{"formula": "ordered In0.6Ga0.4As", "sg": "C2", "case": "(100) biaxial strain, ε = +2.4%", "xc": "PET-OMat-S (machine-learned potential)", "strain energy [meV per atom]": 8.336, "mean in-plane normal stress in the tension-positive convention [GPa]": 1.992}
{"formula": "Al7P4As3", "sg": "R3m", "xc": "vdW-DF-C09", "formation energy per atom [eV atom⁻¹]": -0.54}
{"formula": "NbBiO4", "sg": "I4_1/a", "case": "lattice fixed to that of BiVO4", "xc": "r²SCANh", "calculated minimum vertical band gap [eV]": 4.059, "lab value": "NbBiO4 (P-1): optical gap = 3.36 eV (at an unstated temperature, by diffuse reflectance, on a polycrystal)"}
{"formula": "BAl3As2P2", "sg": "Pm", "xc": "SevenNet-0 (machine-learned potential)", "formation energy per atom [eV atom⁻¹]": -0.33}
{"formula": "Ni7CoSi2Ge2", "sg": "Pm", "case": "(010) biaxial strain, ε = -2%", "xc": "r²SCAN", "longest Ge bond length in the first coordination shell [angstrom]": 2.675, "out-of-plane strain ε_⊥ for the (010) orientation [%]": 1.952}
{"formula": "beta-brass (CuZn)", "sg": "Pm-3m", "xc": "DFT-LDA", "DOS near E_F (about ±0.2 eV) [states/eV per atom]": 0.244, "average Fermi velocity [10⁵ m/s]": 13.63}
{"formula": "AlSBr", "sg": "P3m1", "xc": "GW (G0W0 from r²SCAN)", "calculated energy gap [eV]": 4.79}
{"formula": "HgSbAs", "sg": "P3m1", "xc": "r²SCAN+D3(BJ)", "formation energy per atom [eV atom⁻¹]": 0.05}
{"formula": "Cd2BaCs2Se4", "sg": "C2/m", "xc": "r²SCAN", "lowest optical phonon frequency at Γ (imaginary shown as negative) [cm^-1]": 35.79}
{"formula": "Ge3SiC", "sg": "Cm", "xc": "SevenNet-l3i5 (machine-learned potential)", "remark": "without LO-TO splitting", "top zone-centre optical mode [cm^-1]": 664}
{"formula": "Mg2HfTiN4", "sg": "P1", "xc": "DFT-LDA", "remark": "doubtful: it includes the strain energy of another functional's geometry", "formation energy per atom [eV atom⁻¹]": -2.00}
{"formula": "Ag2Cu5", "sg": "I4/mmm", "case": "started as Immm", "xc": "r²SCAN+D4", "DOS near E_F (about ±0.2 eV) [states/eV per atom]": 0.288, "energy relative to the I4/mmm phase [meV per atom]": 0.73}